We ran r2SCAN on KGa3 in I-4m2 and found that its E$_{form}$ is -0.23 eV per atom.

We ran r2SCAN+rVV10 on Cd1 Ge1 Li2 in Fm$\bar{3}$m, cubic and found that its E$_{form}$ is -0.25 eV per atom.

We ran r2SCAN on ScHf4TaGe4 in Pm and found that its E$_{form}$ is -0.72 eV per atom.

When In1 Li1 Mg1 in P3m1, trigonal is calculated with r2SCAN, the E$_{form}$ is -0.22 eV per atom.

We ran r2SCAN on Br6 Ir1 Mn1 in C2, monoclinic and found that its E$_{form}$ is -0.68 eV per atom.

We ran HSE06+D3 on Cd1 Cu2 S3 Se1 Sn1 in Cm, monoclinic and found that its E$_{form}$ is -0.50 eV per atom.

We ran HSE06 on MgBeGe2P4 in I-4 and found that its E$_{form}$ is -0.32 eV per atom.

We ran r2SCAN on Al3 Hf3 N1 in Fd$\bar{3}$m, cubic and found that its E$_{form}$ is -0.87 eV per atom.

We ran r2SCAN on Ba2 Nb1 O4 in I4/mmm, tetragonal and found that its E$_{form}$ is -3.02 eV per atom.

When MnIr2 in Immm is calculated with r2SCAN, the E$_{form}$ is -0.23 eV per atom.

When Ce1 Ga4 Pt1 in Cmcm, orthorhombic is calculated with r2SCAN, the E$_{form}$ is -0.72 eV per atom.

We ran r2SCAN on ordered In$_{1.5}$Ga$_{0.5}$O$_{3}$ in Ia$\bar{3}$, cubic and found that its E$_{form}$ is -1.87 eV per atom.

We ran r2SCAN+rVV10 on Y5HgTe4 in I4/m and found that its E$_{form}$ is -1.40 eV per atom.

When Ba4 Pt1 Zn3 in Pmm2, orthorhombic is calculated with r2SCAN, the E$_{form}$ is -0.37 eV per atom.

Experimentally, GeO2 (P42/mnm) has a formation enthalpy of -580.1 kJ/mol (298.15 K). When rutile GeO2 in P42/mnm is calculated with r2SCAN+U, the E$_{form}$ is -1.92 eV per atom.

When Ag4 O4 S1 Te1 in P2$_{1}$3, cubic is calculated with r2SCAN+rVV10, the E$_{form}$ is -0.77 eV per atom.

When Ni1 Pr1 Zn1 in P$\bar{6}$2m, hexagonal is calculated with r2SCAN, the E$_{form}$ is -0.33 eV per atom.

When Ba1 O9 Si4 in P$\bar{6}$c2, hexagonal is calculated with r2SCAN+rVV10, the E$_{form}$ is -3.15 eV per atom.

We ran r2SCAN on O2 Sb2 Se1 in I4/mmm, tetragonal and found that its E$_{form}$ is -0.87 eV per atom.

When Ag2 Al3 La1 in P6/mmm, hexagonal is calculated with r2SCAN, the E$_{form}$ is -0.42 eV per atom.

When Ba1 Fe2 O4 in Cmc2$_{1}$, orthorhombic is calculated with r2SCAN, the E$_{form}$ is -2.18 eV per atom.

We ran r2SCAN on Ca2 Ni1 Si1 in R3m, rhombohedral and found that its E$_{form}$ is -0.46 eV per atom.

When Ag2 Be1 Si1 Te4 in I$\bar{4}$, tetragonal is calculated with HSE06, the E$_{form}$ is -0.26 eV per atom.

When olivine-type NaYGeO$_{4}$ is calculated with r2SCAN, the E$_{form}$ is -2.69 eV per atom.

When Te2 V1 in P$\bar{6}$m2, hexagonal is calculated with r2SCAN+rVV10, the E$_{form}$ is -0.41 eV per atom.

When Au1 O4 Ta1 in P$\bar{1}$, triclinic is calculated with r2SCAN+U, the E$_{form}$ is -1.86 eV per atom.

When Ga4 Ge4 La3 in P2/m, monoclinic is calculated with r2SCAN, the E$_{form}$ is -0.70 eV per atom.

When Ba3Fe3TaSi2O14 in P321 is calculated with r2SCAN, the E$_{form}$ is -2.75 eV per atom.

We ran rev-vdW-DF2 on Ga2 Te5 in C2/m, monoclinic and found that its E$_{form}$ is -0.21 eV per atom.

When Al1 K3 Te3 in P2$_{1}$/c, monoclinic is calculated with HSE06, the E$_{form}$ is -1.08 eV per atom.

When Br6 Li3 Sc1 in C2, monoclinic is calculated with HSE06, the E$_{form}$ is -1.78 eV per atom.

When Cu3Au-type TiZn$_{3}$ is calculated with r2SCAN, the E$_{form}$ is -0.22 eV per atom.